Simulation summary

We ran r2SCAN meta-GGA on HfCu<sub>6</sub>Zn<sub>2</sub>Al<sub>2</sub>Si<sub>2</sub> in Immm and found that its volume is 13.3 Å³/atom.

When Mg<sub>3</sub>Ag<sub>8</sub>Be in Amm2 is calculated with GGA-PBEsol, the volume is 16.4 Å³/atom.

We ran r2SCAN meta-GGA on Pd<sub>3</sub>B in P6<sub>3</sub>22 and found that its volume is 13.3 Å³/atom. Experimentally, Pd3B (Pnma) has a volume of 12.49 Å³/atom (diffraction).

We ran r2SCAN+rVV10 on Cd(OH)F in P6<sub>3</sub>mc and found that its volume is 11.5 Å³/atom.

When AgAlSeS in I2<sub>1</sub>2<sub>1</sub>2<sub>1</sub> is calculated with r2SCAN+rVV10, the volume is 22.5 Å³/atom.

We ran r2SCAN meta-GGA on Mn12BP23 in P1 and found that its volume is 13.7 Å³/atom.

We ran r2SCAN0 on Ba7Ca8SnO16 in Pmc21 and found that its volume is 17.4 Å³/atom.

When Sc3Zr6C8 in R-3 is calculated with r2SCAN meta-GGA, the volume is 14.0 Å³/atom.

We ran r2SCAN meta-GGA on CsK6Lu7Hf5O24 in P-1 and found that its volume is 17.3 Å³/atom.

We ran r2SCAN+rVV10 on rhombohedral RbNaCa2I6 in R-3 and found that its volume is 42.4 Å³/atom.

We ran r2SCAN meta-GGA on Ni<sub>4</sub>GaP in Pmc2<sub>1</sub> and found that its volume is 11.4 Å³/atom.

When In2SnS4 in Pnma is calculated with r2SCAN+rVV10, the volume is 22.0 Å³/atom.

When Ba<sub>2</sub>YO<sub>3</sub> in I4mm is calculated with r2SCAN+rVV10, the volume is 21.8 Å³/atom.

We ran r2SCAN meta-GGA on Mg<sub>21</sub>Ta<sub>10</sub>N<sub>30</sub> in Cm and found that its volume is 10.5 Å³/atom.

When Sc<sub>2</sub>NiGe<sub>6</sub> in Cmce is calculated with BEEF-vdW, the volume is 18.0 Å³/atom.

We ran r2SCAN+rVV10 on Bi<sub>2</sub>Pt<sub>2</sub>O<sub>7</sub> in Fd-3m and found that its volume is 12.8 Å³/atom. In experiments on Bi2Pt2O7 (Fd-3m), the volume is 12.68 Å³/atom (diffraction).

We ran r2SCAN meta-GGA on Fe2NiPt2Cu in Fdd2 and found that its volume is 13.0 Å³/atom.

When Li<sub>2</sub>CaBeAl<sub>2</sub>N<sub>4</sub> in Pc is calculated with HSEsol, the volume is 10.0 Å³/atom.

We ran r2SCAN meta-GGA on Be<sub>3</sub>Nb<sub>2</sub>N<sub>4</sub> in P6<sub>3</sub>/mmc and found that its volume is 8.6 Å³/atom.

We ran r2SCAN meta-GGA on YZn3P3 in P63/mmc and found that its volume is 19.4 Å³/atom.

When CaY2ZnAl2Hf2O12 in I-42d is calculated with HSEsol, the volume is 11.9 Å³/atom.

When Ta<sub>4</sub>NbC<sub>5</sub> in R-3m is calculated with r2SCAN meta-GGA, the volume is 11.1 Å³/atom.

We ran r2SCAN meta-GGA on Zn<sub>17</sub>Ti<sub>15</sub>N<sub>32</sub> in P1 and found that its volume is 12.0 Å³/atom.

We ran r2SCAN meta-GGA on Fe4Co3Ru in R-3m and found that its volume is 11.9 Å³/atom.

We ran r2SCAN meta-GGA on Ti<sub>2</sub>TaC<sub>2</sub>Sb<sub>2</sub> in R-3m and found that its volume is 16.9 Å³/atom.

When Sr<sub>2</sub>CaB<sub>2</sub>N<sub>4</sub> in R-3m is calculated with r2SCAN meta-GGA, the volume is 15.4 Å³/atom.

When TiTa<sub>2</sub>Nb<sub>2</sub>Ni<sub>14</sub>Te in I4mm is calculated with r2SCAN meta-GGA, the volume is 12.7 Å³/atom.

We ran rev-vdW-DF2 on monoclinic LaS<sub>2</sub> and found that its volume is 22.8 Å³/atom. Experimentally, LaS2 (Pnma) has a volume of 22.93 Å³/atom (diffraction).

When RbLiBa<sub>2</sub>Th<sub>4</sub>CO<sub>3</sub>F<sub>12</sub> in C2/m is calculated with r2SCAN+rVV10, the volume is 15.2 Å³/atom.

We ran r2SCAN meta-GGA on Na2ThOs4Si2P2 in Immm and found that its volume is 16.3 Å³/atom.

When Co<sub>7</sub>Si<sub>18</sub> in R-3m is calculated with r2SCAN meta-GGA, the volume is 13.5 Å³/atom.

We ran r2SCAN meta-GGA on GdAl<sub>23</sub>TiGe<sub>5</sub>O<sub>48</sub> in P1 and found that its volume is 10.0 Å³/atom.